* zinc-blende GeC in F-43m, -1% biaxial strain in the (001) plane: GFN1-xTB (tight binding) calculated lowest direct band-gap energy E$_{dir}$ 3.133 eV
* BaO$_6$SrTi$_2$ in Cm, No. 8, under biaxial strain of +3% in the (001) plane: PBE0 calculated lowest direct band-gap energy E$_{dir}$ 4.981 eV; vs expt.: BaO6SrTi2 (alloy, Pm-3m): smallest direct gap = 3.96 eV (film, optical transmittance)
* Al$_2$AsP in P-4m2, No. 115: GW (G0W0 from PBE) calculated lowest direct band-gap energy E$_{dir}$ 2.153 eV
* wurtzite MgSe in P6$_3$mc, No. 186: PW91 calculated lowest direct band-gap energy E$_{dir}$ 2.648 eV; vs expt.: MgSe (zinc blende, F-43m): band gap = 4.05 eV (300 K)
* Cd$_4$HgS$_6$Zn in Cm, No. 8, at 2 GPa: HSE06@PBE calculated lowest direct band-gap energy E$_{dir}$ 1.756 eV
* Mg$_6$O$_7$Zn in R-3m, No. 166: DFT (PBEsol) calculated lowest direct band-gap energy E$_{dir}$ 3.478 eV
* CuAgAl2Se4 in I-4: PBE+D3(BJ) calculated lowest direct band-gap energy E$_{dir}$ 0.950 eV
* BiCsF$_4$ in R-3m, No. 166: HSE06@PBE calculated lowest direct band-gap energy E$_{dir}$ 6.099 eV
* CaCdS$_8$Sn$_6$ in P-42m, No. 111: DFT (PBE) calculated lowest direct band-gap energy E$_{dir}$ 0.454 eV
* AlKTe$_2$ in I4/mcm, No. 140: GW (G0W0 from PBE) calculated lowest direct band-gap energy E$_{dir}$ 2.847 eV
* HgSiO3 in C2/m: DFT (PBEsol) calculated lowest direct band-gap energy E$_{dir}$ 0.451 eV
* AsSbSe$_2$Te in R3m, No. 160: hybrid DFT (HSE06) calculated lowest direct band-gap energy E$_{dir}$ 0.549 eV